First-principles data

We ran vdW-DF3-opt2 on rutile-type ruthenium dioxide and found that its total magnetic moment per atom is 0.00 Bohr magnetons per atom.
When monoclinic Ni3Ta is calculated with PBE+D3, the total magnetic moment per atom is 0.00 Bohr magnetons per atom.
When orthorhombic thorium sesquisulfide (Pnma) is calculated with BLYP, the total magnetic moment per atom is 0.00 Bohr magnetons per atom.
In the lab, Fe2O3 (R-3c) shows a saturation moment per atom of 0.002 μB (α (hematite), in a saturating field, along perpendicular to [111], weak ferromagnetic moment of canted antiferromagnet). We ran revPBE on α-Fe2O3 (R-3c) (remark: in its own antiferromagnetic order) and found that its total magnetic moment per atom is 0.00 Bohr magnetons per atom.
As measured, Co2TiAl (Fm-3m) has a saturation moment per atom of 0.175 μB (L2_1). We ran DFT (LDA) on Heusler Co2TiAl (Fm-3m) and found that its total magnetic moment per atom is 0.15 Bohr magnetons per atom.
When monoclinic nickel tungstate (P2/c) is calculated with r2SCANh (remark: in its own antiferromagnetic order), the total magnetic moment per atom is 0.00 Bohr magnetons per atom.
Experimentally, FeV2O4 (Fd-3m) has a saturation moment per atom of 0.279 μB (spinel). We ran vdW-DF3-opt2 on FeV2O4 (Fd-3m) and found that its total magnetic moment per atom is 0.00 Bohr magnetons per atom.
We ran LAK on orthorhombic Al2Fe3Si4 (Cmcm) (remark: in its own antiferromagnetic order) and found that its total magnetic moment per atom is 0.00 Bohr magnetons per atom.
We ran B3LYP on Cr3C2 (Pnma) (remark: in its own antiferromagnetic order) and found that its total magnetic moment per atom is 0.00 Bohr magnetons per atom.
When tetragonal EuLi2GeS4 (I-42m) is calculated with r2SCANh (remark: in its own antiferromagnetic order), the total magnetic moment per atom is 0.00 Bohr magnetons per atom.
When Ti3GeC2 MAX phase is calculated with PBE+D3, the total magnetic moment per atom is 0.00 Bohr magnetons per atom.
When SnMnCo2 (Fm-3m) is measured, the saturation moment per atom is 1.27 μB (saturation magnetisation). When L21 SnMnCo2 is calculated with rVV10, the total magnetic moment per atom is 1.25 Bohr magnetons per atom.
We ran RPBE on monoclinic iron phosphorus trisulfide (C2/m) (remark: in its own antiferromagnetic order) and found that its total magnetic moment per atom is 0.00 Bohr magnetons per atom.
We ran HSE06+D3 on tetragonal Cu2CeSi2 (I4/mmm) (remark: in its own antiferromagnetic order) and found that its total magnetic moment per atom is 0.00 Bohr magnetons per atom.
When δ-molybdenum mononitride (P63mc) is calculated with DFT-PBE, the total magnetic moment per atom is 0.00 Bohr magnetons per atom.
As measured, CrPt3 (Pm-3m) has a net moment of 0.63 μB/atom (from the magnetisation, on an annealed alloy). We ran DFT-PBE on L12 CrPt3 (Pm-3m) and found that its total magnetic moment per atom is 0.67 Bohr magnetons per atom.